DFT results

Q: What does MACE-MPA-0 (machine-learned potential) give for TiSe2 in I41/amd?
A: The heat of formation is -0.9 eV/atom.

Task: estimate the MEAM (force field) result for B2 PdCu (+1% strain applied along the [110] axis) (remark: without LO-TO splitting).
Answer: top zone-centre optical mode 179 1/cm

Task: estimate the r²SCAN result for AgCu2Sb in P-6m2.
Answer: density of states N(E) averaged over approximately E_F ± 0.2 eV 0.444 states/eV per atom, mean magnitude of the group velocity on the Fermi surface 8.568 10⁵ m/s, ħω_p (directional average) 7.418 eV, ab-plane unscreened plasma frequency 7.369 eV, c-axis Drude plasma frequency 7.514 eV and bulk resistivity × MFP, directional mean 8.475 10⁻¹⁶ Ω m²

Task: estimate the GGA-PBEsol result for Pd2BC2 in I4/mmm.
Answer: V/N 10 Å3/atom

Task: estimate the r²SCAN result for B2 AgCd (-2.4% strain applied along the [111] axis).
Answer: density of states N(E) averaged over approximately E_F ± 0.2 eV 0.238 states/eV per atom, mean magnitude of the group velocity on the Fermi surface 16.02 10⁵ m/s, ħω_p (directional average) 9.344 eV, ab-plane unscreened plasma frequency 9.301 eV, c-axis Drude plasma frequency 9.428 eV and bulk resistivity × MFP, directional mean 9.025 10⁻¹⁶ Ω m²

Task: estimate the HSE06@PBE result for K4BeP2 in R-3m.
Answer: calculated energy gap 1.9 eV

Q: What does GGA-PBE give for Cr3Si-type V3Ge?
A: The density of states N(E) averaged over approximately E_F ± 0.2 eV is 1.492 states/eV per atom.

Task: estimate the GGA-PBEsol result for AlBN2 in R3m (-1.6% biaxial strain in the (0001) plane).
Answer: C33 714.0 GPa, C44 115.2 GPa, strain energy per atom 7.955 meV atom⁻¹, average in-plane normal stress (+ tensile, − compressive) -9.889 GPa, Voigt-Reuss-Hill Poisson ratio ν_VRH 0.270 and longitudinal sound velocity v_l (polycrystalline) 11.86 km/s

Task: estimate the GW (G₀W₀@PBEsol) result for galena (PbS) in Fm-3m (at 1.5 GPa).
Answer: calculated minimum direct band gap 0.670 eV
Measurements on PbS (rocksalt, Fm-3m) at ambient pressure find a smallest direct gap of 0.41 eV (300 K).

Q: What does GW (G₀W₀@PBEsol) give for zinc-blende AlP in F-43m (at a pressure of 1 GPa)?
A: The calculated energy gap is 2.3 eV.
In the lab, AlP (F-43m) at ambient pressure shows a band gap of 2.5 eV.

Q: What does GGA-PBEsol give for cubic perovskite CsCaF3 in Pm-3m (at 2 GPa) (remark: without LO-TO splitting)?
A: The top zone-centre optical mode is 401 1/cm.

Task: estimate the GGA-PBEsol result for TiNb2CN2 in I4/mmm.
Answer: V/N 10 Å3/atom